Computed values

HSE predicts that dimanganese arsenide in P4/nmm (ε_[100] = +1%, uniaxial) has a computed energy gap of 0.00 eV.
r²SCAN predicts that ZrScY in I4mm has a formation energy per atom of 0.08 eV per atom.
GGA-PBEsol gives orthorhombic potassium metaniobate a volume of 12.8 A^3/atom. In experiments on it, the volume is 12.94 Å³/atom (diffraction).
DD-r2SCANH predicts that YSeI in Pmmn (lattice fixed to that of YSI) has a computed smallest valence-to-conduction band gap at the same k-point of 3.714 eV.